Crystal, Symmetry, Functional, Remark, Result, experimental value
MgGa2, R-3m, DFT (LDA), -, DOS within ~0.2 eV of EF 0.456 states/eV per atom; Fermi velocity averaged over the Fermi surface 9.442 10⁵ m/s, -
La₆Al₃ZnCd₂, Cmmm, DFT-r2SCAN, -, cell volume per atom 28.4 Å³ per atom, -
indium monotelluride, Immm, DFT-r2SCAN, -, cell volume per atom 30.1 Å³ per atom, InTe (Fm-3m): volume = 29.22 Å³/atom (diffraction)
La₂Y₃Ta₂O₁₂, C2/m, DFT-PBEsol, -, cell volume per atom 14.0 Å³ per atom, -
BaCa₂ZnO₄, Cmmm, r2SCAN+D4, -, electron band mass 0.68 mₑ, -
TaTiW, Imma, HISS, -, DOS within ~0.2 eV of EF 0.668 states/eV per atom, -
CaMgSn₂O₆, R3, DFT-r2SCAN, doubtful, mh* (harmonic average over directions) 3.074 mₑ, -
BiTeF, P6₃mc, r2SCAN+D3(BJ)-ATM, -, electron band mass 0.29 mₑ, -
Pd7Au, C2/m, PET-MAD-S 1.6 (machine-learned potential), -, E_form 0.01 eV/atom, -
H₂Sb₂ZrO₆, P3̄m1, SevenNet-l3i5+D3(BJ) (machine-learned potential), -, cell volume per atom 16.9 Å³ per atom, -
Ge₂N₂O, Cmc2₁, r2SCAN+D3(BJ)-ATM, -, calculated smallest valence-to-conduction band gap at the same k-point 3.594 eV, -
V₂IrC, R3m, PET-OMAD-S (machine-learned potential), -, lowest zone-center optical phonon frequency (negative if imaginary) 122.2 cm-1, -